formula & space group & system & theory & remark & result & experiment \\
\hline
Rb5K3S4 & Pm & - & DFT-HSE06 & - & calculated Eg (direct) 3.094 eV & - \\
dizirconium carbide (Zr2C) & R-3m, #166 & - & DFT-HSE06 & - & density of states within about 0.2 eV of the Fermi energy 0.423 states/eV per atom; average vF 5.013 10⁵ m/s & - \\
CuNiY2 & Amm2, #38 & - & DFT-PBEsol & - & lowest zone-centre optic mode frequency (negative when imaginary) 125.9 cm⁻¹; e-ph coupling constant 0.279; electronic MFP λe (T = 300 K) 6.914 nm & - \\
AlVTa & Imma, #74 & - & DFT-HSE06 & - & density of states within about 0.4 eV of the Fermi energy 0.559 states/eV per atom; frequency of the highest optical mode at Γ in the computed cell 540.9 cm⁻¹ & - \\
Pt5Os & Cmmm, #65 & - & PET-OMat-S (machine-learned potential) & - & lowest zone-centre optic mode frequency (negative when imaginary) 92.06 cm⁻¹ & - \\
WFeV2 & P4/mmm, #123 & - & SCAN & - & density of states within about 0.4 eV of the Fermi energy 0.700 states/eV per atom & - \\
OsNaF6 & R-3m, #166 & - & r²SCAN+D3(BJ) & - & effective mass of electrons 5.08 m0 & - \\
BaCaNi & P21/m & -1% uniaxial strain along [100] & SevenNet-0 (machine-learned potential) & doubtful: it relaxed to a cell whose proportions differ from the given one's by over 8% & V/N 34.3 Å^3/atom & - \\
BiAuOTe & P4/nmm, #129 & keeping the AgBiOTe lattice & MACE-MPA-0 (machine-learned potential) & - & lowest zone-centre optic mode frequency (negative when imaginary) -25.05 cm⁻¹ & - \\
Ca2CN2Cl2 & C2/m, #12 & - & PET-OMAD-S (machine-learned potential) & - & V/N 17.8 Å^3/atom & - \\
AlB2-type magnesium diboride & P6/mmm, #191 & - & RPA@r²SCAN & - & enthalpy of formation -0.18 eV/atom & formation enthalpy -51.5 kJ/mol (calorimetry) \\
nickel disilicide (NiSi2) & Pnnm, #58 & - & DFT-PBEsol & - & V/N 13.3 Å^3/atom & NiSi2 (Fm-3m): volume 13.17 Å³/atom (diffraction) \\
ordered Cd0.4Hg0.4Zn0.2Te & Cm, #8 & - & DFT-r2SCAN & - & V/N 33.9 Å^3/atom & - \\
Sc3As2 & R-3m, #166 & - & r²SCAN+rVV10 & - & V/N 22.2 Å^3/atom & Sc3As2 (Pnma): volume 20.49 Å³/atom (diffraction) \\
Pt3BaGe2 & P6/mmm, #191 & - & DFT-r2SCAN & - & direction-averaged Drude plasma frequency 5.453 eV; ab-plane unscreened plasma frequency 4.134 eV; c-axis unscreened plasma energy 7.418 eV; product of resistivity and electron mean free path, averaged over directions 13.20 10⁻¹⁶ Ω m²; ρλ figure of merit for basal-plane transport 18.45 10⁻¹⁶ Ω m²; ρλ along the c-axis 8.420 10⁻¹⁶ Ω m² & - \\
cubic spinel V2ZnO4 & - & - & DFT (LDA) & not the ground state & magnetization M 0.55 μB/atom & - \\
In2SbBi & P-4m2 & - & DFT (LDA) & - & enthalpy of formation -0.01 eV/atom & - \\
Zn2YSrSi2 & P-3m1, #164 & - & DFT (LDA) & - & density of states within about 0.2 eV of the Fermi energy 0.482 states/eV per atom & - \\
TaRh & P4/nmm & - & PBEsol+DMFT & - & largest long-lived d-shell local moment in the paramagnetic state 0.069 Bohr magnetons; largest unscreened (instantaneous) d-shell local moment 1.244 Bohr magnetons; mass enhancement factor 1.070 & - \\
Zr2CO & P4mm, #99 & - & SevenNet-l3i5 (machine-learned potential) & - & lowest zone-centre optic mode frequency (negative when imaginary) 62.15 cm⁻¹ & - \\
rock-salt ZrS & Fm-3m & - & rev-vdW-DF2 & - & V/N 17.7 Å^3/atom & ZrS (P4/nmm): volume 19.88 Å³/atom (diffraction) \\
GaAgMg6 & I4/mmm, #139 & - & SevenNet-0 (machine-learned potential) & - & B0 42 GPa & - \\
ordered Cs1.5Rb0.5AuP & Pm, #6 & ε_biax = +3% in the (001) plane & DFT-PBEsol & - & elastic strain energy 2.498 meV per atom; mean in-plane stress (negative in compression) 0.380 GPa & - \\
HgPb2SSe2 & Imm2, #44 & - & PET-MAD-S 1.6 (machine-learned potential) & - & enthalpy of formation -0.47 eV/atom & - \\